Simulation summary

PET-OMat-S (machine-learned potential) run on Y2PdTe (R3m, rhombohedral) finished: G_H = 26.11 GPa, VRH-averaged elastic modulus E = 68.57 GPa, elastic stiffness constant C11 = 85.35 GPa, elastic stiffness constant C12 = 41.30 GPa, elastic stiffness constant C13 = 50.40 GPa, elastic stiffness constant C33 = 100.9 GPa
DFT (r2SCAN) run on NaLuO2 (P63/mmc), +2% uniaxial strain along [1-100], other dimensions held (remark: without LO-TO splitting) finished: highest-frequency Γ mode without LO–TO splitting = 509 cm-1
HSE06+D3 run on As2Se3 (R-3m) finished: mean atomic volume = 22.8 Å³/atom [experimental value: As2Se3 (P21/c): volume = 25.93 Å³/atom (diffraction)]
HSE12 run on Hf2S (P6_3/mmc, hexagonal) finished: mean atomic volume = 19.4 Å³/atom